Simulation summary

Crystal & Space group & System & Functional & Remark & Result & experiment \\
\hline
Pd$_2$GeSi & Pmn2$_1$ & - & SevenNet-l3i5 (machine-learned potential) & - & E$_{form}$ -0.50 eV atom⁻¹ & - \\
Ge2V2Te5 & P-3m1 & P-3m1 order with 0% unlike pairs & vdW-DF-C09 & doubtful: it includes the strain energy of another functional's geometry & energy relative to the P$\bar{3}$m1 ordering with 29% unlike pairs 35.89 meV atom⁻¹ & - \\
MgZnO2 & P-6m2 & +1.6% uniaxial strain along [0001], other dimensions held & GW (G0W0 from PBEsol) & - & calculated E$_g$^dir 3.704 eV & MgZnO2 (alloy, P63mc): band gap 4.5 eV (film) \\
MgGeZn$_4$O$_6$ & P3m1 & - & MACE-MPA-0 (machine-learned potential) & - & E$_{form}$ -1.64 eV atom⁻¹ & - \\
Pb$_2$Hg$_2$S$_3$Se & P3m1 & under 3 GPa & PET-OMat-S (machine-learned potential) & - & V/N 30.1 A^3/atom & - \\
ZrSiS (zirconium silicon sulfide) & P4/nmm & -2.4% (001) biaxial strain & MACE-MPA-0+D3(BJ) (machine-learned potential) & - & V/N 15.8 A^3/atom & unstrained ZrSiS (P4/nmm): volume 16.86 Å³/atom (diffraction) \\
CsPt$_2$Se$_3$ & R$\bar{3}$m & +0.5% (0001) biaxial strain & PET-OMAD-S+D3(BJ) (machine-learned potential) & - & E(ε) − E(0) 0.319 meV atom⁻¹; average in-plane normal stress (+ tensile, − compressive) 0.386 GPa & - \\
YAl$_3$O$_6$ & R3 & uniaxially strained by -3.6% along [0001] & LDA & - & a 5.016 Å; c-axis lattice parameter 12.56 Å; ρ$_{calc}$ 4.839 g/cm³; average nearest-neighbour interatomic distance 1.882 Å; shortest Y nearest-neighbour distance 2.123 Å; longest Y bond length in the first coordination shell 2.123 Å & - \\
SnMoS$_2$Se$_2$ & Cm & - & rVV10 & doubtful & electronic DOS in a window of about ±0.2 eV centered on the Fermi energy 0.364 states/eV per atom & - \\
Sn2SSeTe2 & P3m1 & - & PBE+D3(BJ) & doubtful: the result may have an error that comes from the set-up or the analysis & average distance from the Sn site to the atoms in its nearest-neighbour shell 2.792 Å & - \\
HgZnSSe & P3m1 & - & CHGNet 0.3.0+D3(BJ) (machine-learned potential) & - & C$_{11}$ 74.58 GPa; C$_{12}$ 53.15 GPa; C$_{13}$ 55.65 GPa; C$_{33}$ 82.96 GPa; C$_{44}$ 0.42 GPa & - \\
Al$_2$InGaO$_6$ & R3 & - & SevenNet-l3i5 (machine-learned potential) & - & V/N 10.1 A^3/atom & - \\
W$_2$CoAg & Pmmm & with the lattice vectors of Ru$_2$CoAg & PBE & doubtful & maximum local spin moment 0.195 Bohr magnetons & - \\
CdF2 & P6222 & - & PBEsol & - & lowest ω$_{opt}$(Γ) (< 0 if imaginary) -39.08 1/cm; mean electronic dielectric constant ε$_∞$ 1.758; mean long-wavelength refractive index 1.326; n$_e$ − n$_o$ 0.008 & CdF2 (Fm-3m): refractive index 1.53 (at 5500 nm); CdF2 (fluorite, Fm-3m): electronic permittivity 2.4 (80 K) \\
CsBaClI2 & P4/mmm & - & MACE-MPA-0 (machine-learned potential) & without LO-TO splitting & highest optical phonon frequency at Γ 205 1/cm & - \\
hydrophilite (calcium dichloride) & - & - & PBEsol & without LO-TO splitting & highest optical phonon frequency at Γ 248 1/cm & - \\